DFT results

monoclinic Mo10O30Rb3 in #12
functional: r2SCAN+U
mean atomic volume: 14.8 Å3/atom

triclinic Bi2In8Ir in #2
functional: DFT-r2SCAN
mean atomic volume: 27.3 Å3/atom

orthorhombic Pb5Rh4 in #69
functional: DFT-r2SCAN
mean atomic volume: 21.2 Å3/atom
measured: volume 20.69 Å³/atom (diffraction)

ZrPdGe in Pnma
functional: DFT-r2SCAN
mean atomic volume: 17.1 Å3/atom